Computed values

Q: What does MACE-MPA-0 (machine-learned potential) give for SrCaPd2Ga2 [P-3m1, trigonal]?
A: The elastic stiffness constant C44 is 22.94 GPa, the Poisson's ratio (Voigt–Reuss–Hill average) is 0.321, the aggregate compressional wave velocity VP is 3.567 km/s, the transverse sound velocity vt of the polycrystalline aggregate is 1.831 km/s and the θD from the mean sound velocity is 214.1 K.

Q: What does PBEsol+DMFT give for MnGaAl2 [I4/mmm]?
A: The largest lasting magnetic moment of any d shell in the paramagnetic regime is 1.957 μB and the largest instantaneous d-shell magnetic moment is 2.577 μB.

Q: What does PBEsol give for MnTe [Cmc21, orthorhombic]?
A: The distance from Te to its farthest first-shell neighbor is 2.664 Å.

Q: What does PBEsol give for MgLaMn2Al [F222]?
A: The volume is 18.8 Å3/atom.

Task: estimate the rev-vdW-DF2 result for NbTe2H [R3m, rhombohedral].
Answer: formation enthalpy -0.48 eV/atom

Task: estimate the PBEsol result for SrZn2CdGa [I4mm, tetragonal].
Answer: basal-plane resistivity scaling figure of merit (ρ0λ) 11.79 10⁻¹⁶ Ω m², ρ × λ parallel to the c axis 13.31 10⁻¹⁶ Ω m², Poisson's ratio (Voigt–Reuss–Hill average) 0.313, aggregate compressional wave velocity VP 3.710 km/s, transverse sound velocity vt of the polycrystalline aggregate 1.935 km/s and θD from the mean sound velocity 232.7 K

Q: What does BEEF-vdW give for MnIr2 [Cmmm, orthorhombic] (+3.6% strain applied along the [010] axis)?
A: The electronic density of states near the Fermi level (within about 0.2 eV) is 1.016 states/eV per atom, the degree of spin polarisation around EF is 54.88 %, the largest single-site spin moment (m_max) is 2.978 μB, the total energy per atom referenced to zero strain is 15.76 meV/atom and the tension-positive uniaxial stress is 10.06 GPa.

Q: What does HSE06 give for RuPt [P4/mmm, tetragonal]?
A: The electronic density of states near the Fermi level (within about 0.2 eV) is 1.037 states/eV per atom and the average vF is 6.038 10⁵ m/s.

Q: What does LDA give for Al3InSi2S2 [C2, monoclinic] (remark: doubtful: it includes the strain energy of another functional's geometry)?
A: The formation enthalpy is -0.35 eV/atom.

Q: What does PET-MAD-S 1.6+D3(BJ) (machine-learned potential) give for Sb4S2TeSe3 [Pm]?
A: The volume is 27.3 Å3/atom.

Task: estimate the HSEsol result for ZrScRh10 [C2/m, monoclinic].
Answer: calculated Eg 0.00 eV

Q: What does r2SCAN+D3(BJ)-ATM+SOC give for MgScAg4 [F-43m, cubic]?
A: The electronic density of states near the Fermi level (within about 0.4 eV) is 0.496 states/eV per atom.

Task: estimate the HSE06 result for TlInCl3 [R3, rhombohedral] (-0.75% (0001) biaxial strain).
Answer: calculated minimum direct band gap 3.025 eV

Task: estimate the PBEsol+DMFT result for Ta2NbCN2 [Ama2, orthorhombic].
Answer: calculated Eg 0.00 eV

Q: What does PBEsol give for AgCu2Ga [P-6m2, hexagonal]?
A: The volume is 13.7 Å3/atom.

Q: What does mBEEF give for rhombohedral Ba2BiSbO6?
A: The calculated Eg is 2.12 eV.

Q: What does HSE06 give for CaPbSeO6 [P312, trigonal]?
A: The elastic stiffness constant C33 is 113.2 GPa, the elastic stiffness constant C44 is 37.57 GPa, the Poisson's ratio (Voigt–Reuss–Hill average) is 0.298, the aggregate compressional wave velocity VP is 5.304 km/s, the transverse sound velocity vt of the polycrystalline aggregate is 2.844 km/s and the θD from the mean sound velocity is 400.7 K.

Task: estimate the PBEsol result for K2NiF4-type Rb2MgF4 [I4/mmm, tetragonal] (+2% strain applied along the [100] axis).
Answer: calculated minimum direct band gap 6.508 eV

Task: estimate the PBEsol result for MnTiF6 [Fm-3m, cubic] (-2% strain applied along the [111] axis).
Answer: magnetic moment per atom 0.62 μB/atom

Q: What does PET-OMAD-S (machine-learned potential) give for Ba2CuZnSn2 [P-6m2, hexagonal]?
A: The volume is 29.9 Å3/atom.

Task: estimate the PBEsol result for TiMnCoSn [F-43m, cubic] (+1.5% (001) biaxial strain) (remark: without LO-TO splitting).
Answer: highest phonon wavenumber at q = 0 (without LO–TO splitting) 265 cm-1

Q: What does vdW-DF3-opt1 give for Cu2S [P43212, tetragonal]?
A: The calculated minimum direct band gap is 0.930 eV.
Measurements on Cu2S (monoclinic low chalcocite, P21/c) find a smallest direct gap of 1.47 eV (nanostructure, film, UV-visible reflectance).

Task: estimate the OFR2 result for AlBNP [Pmm2, orthorhombic] (-1.2% strain applied along the [001] axis).
Answer: volume 11.2 Å3/atom

Task: estimate the HISS result for theta-Al2Cu [I4/mcm, tetragonal].
Answer: volume 14.6 Å3/atom
In experiments on it, the volume is 14.96 Å³/atom (diffraction).

Q: What does PET-OMat-S (machine-learned potential) give for Sc2S [P4/nmm, tetragonal] (+1.5% (100) biaxial strain)?
A: The volume is 21.2 Å3/atom.

Q: What does PET-OMat-S (machine-learned potential) give for α-NiS [P63/mmc, hexagonal]?
A: The lowest zone-centre optic mode frequency (negative when imaginary) is 99.99 cm-1.

Q: What does HSE06 give for ScIn2AlN4 [I-4, tetragonal]?
A: The calculated Eg is 2.86 eV.

Task: estimate the r2SCAN result for Mo4ZnC2P [P-6m2, hexagonal] (fixed Nb4ZnC2P cell) (remark: doubtful).
Answer: 300 K lattice-scattering resistivity in the basal plane 77.44 uOhm cm, c-axis resistivity due to electron-phonon scattering at room temperature 305.2 uOhm cm, electron-phonon interaction constant lambda 1.122 and mean free path of electrons at room temperature 1.461 nm

Q: What does optPBE-vdW give for MgPtIn [F-43m]?
A: The calculated Eg is 0.00 eV.

Q: What does PBEsol give for TaNb2V2Mo [Cmmm, orthorhombic]?
A: The lowest zone-centre optic mode frequency (negative when imaginary) is 48.83 cm-1.

Q: What does HSE06 give for A15 Ti3Hg [Pm-3n, cubic]?
A: The lowest zone-centre optic mode frequency (negative when imaginary) is 99.83 cm-1.

Task: estimate the HSE06 result for MgTi4AlC2 [P-6m2, hexagonal].
Answer: calculated Eg 0.00 eV